First-principles data

GaInPSb (Pmm2), +2% (100) biaxial strain by WC => calculated E_g 0.00 eV
EuMg2As2 (P-3m1), -0.5% (0001) biaxial strain by r2SCAN => magnetic moment 1.40 μB per atom
GaScCO (R-3m) by r2SCAN => mass density 4.929 g/cm³, average distance from each atom to its closest neighbor 2.053 Å, cell parameter a 3.295 Å, c 30.67 Å, mean bond length between the Ga site and its 4 nearest neighbours 2.015 Å
SrAg2S2 (I41/amd), -2% uniaxial strain along [110] by HSE06 => cell volume per atom 24.1 Å³/atom
Fe2MnSi3 (Cmmm), lattice parameters set to MnFe2Ge3 values by PET-OMat-S (machine-learned potential) (remark: without LO-TO splitting) => highest phonon wavenumber at q = 0 (without LO–TO splitting) 359 cm^-1
YAcRb2Te4 (P2/m) by HSE06 => calculated E_g 2.27 eV
TiFe2Co2Au (Imm2), +1% biaxial strain in the (001) plane by EAM (force field) => cell volume per atom 13.3 Å³/atom
Zn3Ti (P63/mmc) by PET-OMat-S (machine-learned potential) => cell volume per atom 15.0 Å³/atom; vs experiment: Zn3Ti (Pm-3m): volume 15.20 Å³/atom (diffraction)